DFT results

Compound  Space group  Case  Functional  Remark  Result  experiment
LaGeS3  P21/c, #14  holes  HSE06 with spin–orbit coupling  -  Seebeck coefficient at 900 K (doping 1e+18 per cm³) 670 μV/K; Seebeck coefficient at 900 K (doping 1e+19 per cm³) 472 μV/K; Seebeck coefficient at 900 K (doping 1e+20 per cm³) 278 μV/K; Seebeck coefficient at 900 K (doping 1e+21 per cm³) 108 μV/K  -
Cd2Ge2AsP3  C2, #5  -  r2SCAN meta-GGA  -  highest phonon frequency 385 cm-1; highest longitudinal phonon frequency at gamma 385 cm-1; mean phonon frequency 205 cm-1; Debye temperature of the mean phonon frequency 393 K; widest phonon gap 27 cm-1; zero point energy 38.1 meV/atom  -
Pb2O3  R-3, #148  -  r2SCAN meta-GGA  -  static dielectric constant 12.8  Pb2O3 (P21/c): static permittivity = 15 (powder, 300 K, dielectric measurement)
HfAlCuS4  Imma, #74  -  r2SCAN with spin–orbit coupling  The undoped crystal's own electrons and holes change the coefficient by 10 μV/K or more up to 10¹⁹ per cm³ at 600 K and up to 10²⁰ at 900 K, and the second set's often at heavier doping and lower temperature too. Those values, of which some even have their sign reversed, hang on the gap, and on giving electrons and holes the same relaxation time. r2SCAN usually makes a gap too narrow. HSE06 gives these bands a gap of 1.08 eV  undoped Seebeck coefficient (300 K) -288 μV/K; undoped Seebeck coefficient (600 K) -117 μV/K; undoped Seebeck coefficient (900 K) -78 μV/K  -